Calculated properties

Compound & Symmetry & Case & Functional & Remark & Result & measured \\
\hline
InGe2 & C2/m & - & DFT (r2SCAN) & - & V/N 21.3 Å³/atom & - \\
HfTaMo2 & P4/mmm & - & DFT (PBEsol) & - & near-Fermi-level density of states (DOS, window half-width ≈ 0.2 eV) 1.185 states/eV per atom; mean Fermi velocity ⟨v$_{F}$⟩ 4.725 10⁵ m/s; G$_{H}$ 46.69 GPa; Young's modulus (Voigt–Reuss–Hill average) 130.0 GPa; second-order elastic constant C$_{11}$ 288.4 GPa; second-order elastic constant C$_{12}$ 170.2 GPa & - \\
magnesium hexafluorostannate & #225 & - & PET-MAD-S 1.6+D3(BJ) (machine-learned potential) & without LO-TO splitting & highest-frequency Γ mode without LO–TO splitting 669 cm⁻¹ & - \\
YLa$_{3}$O$_{8}$ & #8 & - & r2SCAN0 & - & calculated band-gap energy 5.54 eV & - \\
Au$_{2}$ScYGe$_{2}$ & #156 & ε$_{biax}$ = -0.8% in the (0001) plane & DFT (r2SCAN) & without LO-TO splitting & highest-frequency Γ mode without LO–TO splitting 234 cm⁻¹ & - \\
zinc blende beryllium sulphide & #216 & - & EV93 & - & calculated band-gap energy 3.74 eV & band gap = 5.5 eV \\
Al$_{2}$Se$_{2}$S & #8 & - & PBEsol+D3 & doubtful & directionally averaged hole effective mass (harmonic mean) 0.851 mₑ & - \\
MoCu2 & I4/mmm & - & DFT (PBEsol) & - & near-Fermi-level density of states (DOS, window half-width ≈ 0.2 eV) 0.617 states/eV per atom; mean Fermi velocity ⟨v$_{F}$⟩ 5.402 10⁵ m/s; G$_{H}$ 72.48 GPa; Young's modulus (Voigt–Reuss–Hill average) 194.5 GPa; second-order elastic constant C$_{11}$ 304.8 GPa; second-order elastic constant C$_{12}$ 143.6 GPa & - \\
diarsenic trioxide & #43 & - & DFT (PBEsol) & without LO-TO splitting & highest-frequency Γ mode without LO–TO splitting 788 cm⁻¹ & As2O3 (P21/c): highest zone-centre phonon = 814 cm⁻¹ (Raman) \\
AlTlBa$_{2}$O$_{5}$ & #74 & - & SCAN0 & - & calculated minimum direct energy gap 1.400 eV & - \\
SiGe4C & P3m1 & - & GAM & - & near-Fermi-level density of states (DOS, window half-width ≈ 0.2 eV) 0.083 states/eV per atom & - \\
In$_{2}$SbAsS$_{6}$ & #31 & - & DFT (PBEsol) & - & density 4.439 g/cm^3; mean nearest-neighbour distance 2.473 Å; unit cell dimension a 3.779 Å; lattice parameter b 8.981 Å; unit-cell parameter c 13.64 Å; mean distance d$_{avg}$ of the 6 nearest atoms from the As site 2.753 Å & - \\
CuAuF$_{6}$ & #148 & - & HISS & - & V/N 15.4 Å³/atom & - \\
Ga2AlPSb2 & P3m1 & - & hybrid DFT (HSE06) & - & minimum optical phonon frequency ω$_{min}$ at the Γ point (imaginary modes negative) 47.98 cm⁻¹ & - \\
HgBa$_{2}$O$_{2}$Cl$_{2}$ & #12 & - & r2SCAN+D3(BJ) & - & calculated minimum direct energy gap 4.451 eV & - \\
GdFClI & #160 & - & SevenNet-l3i5+D3(BJ) (machine-learned potential) & - & G$_{H}$ 11.43 GPa; Young's modulus (Voigt–Reuss–Hill average) 29.46 GPa; second-order elastic constant C$_{11}$ 80.54 GPa; second-order elastic constant C$_{12}$ 39.78 GPa; second-order elastic constant C$_{13}$ 3.37 GPa; second-order elastic constant C$_{33}$ 19.72 GPa & - \\